First-principles data

According to MACE-MPA-0+D3(BJ) (machine-learned potential), LiCuAg6O4 (C2) (remark: without LO-TO splitting) has a highest Γ-point phonon frequency of 534 cm⁻¹.
At the DFT-PBEsol level, tetragonal ScSiGeNbO₈ (I4̄m2, #119) shows a formation energy from the elements of -2.70 eV atom⁻¹.
According to PET-OMat-S (machine-learned potential), orthorhombic SnSi₁₁ (C222, #21) has a formation energy from the elements of 0.34 eV atom⁻¹.
At the PBE+U level, tetragonal Er₂EuPt₂ (P4/mbm, #127) shows a cell parameter a of 8.042 Å and a c-axis lattice parameter of 3.759 Å.
According to DFT-PBEsol, MnFePt3Ni3 (P-4m2) has a net spin moment of 1.19 μB/atom.
At the DFT-PBE level, hexagonal Co₄GeBi (P6̄m2, #187) (remark: doubtful) shows a formation energy from the elements of 0.35 eV atom⁻¹.
According to rVV10, rhombohedral GePb₂C₂ (R3m, #160) has a calculated density of 7.549 g/cm^3, a mean nearest-neighbor separation of 2.116 Å, a cell parameter a of 3.893 Å, a c-axis lattice parameter of 51.38 Å and a mean distance between the Pb site and its first-shell neighbors of 2.485 Å.
According to DFT-PBEsol, tetragonal CSi₅N₈ (I4̄, #82) has a computed band gap of 2.14 eV.
According to DFT-PBE, HfSSe (P3m1) (+1.5% uniaxial strain along [1-100], other dimensions held) has a computed band gap of 0.56 eV.
According to MACE-MPA-0 (machine-learned potential), hexagonal IrRu₂Co (P6̄m2, #187) has a bulk modulus B0 of 320 GPa.
At the MEAM (force field) level, 3C-AlN (-1% (111) biaxial strain) shows a volume per atom of 10.3 Å3/atom. As measured, unstrained AlN (P63mc) has a volume of 10.43 Å³/atom (diffraction).
According to DFT-PBEsol, trigonal K₁.₅Na₀.₅CrO₄ (+2% (101̄0) biaxial strain) has a c-axis lattice parameter of 7.635 Å, a calculated density of 2.744 g/cm^3, a mean nearest-neighbor separation of 1.919 Å, a distance from chromium to the closest atom in its first coordination shell of 1.630 Å, a longest Cr bond length in the first coordination shell of 1.656 Å and a (101̄0) out-of-plane strain of -1.479 %. When unstrained K1.5Na0.5CrO4 (P-3m1) is measured, a = 5.858, c = 7.523 Å. When unstrained K1.5Na0.5CrO4 (hexagonal, P-3m1) is measured, the density is 2.767 g/cm³.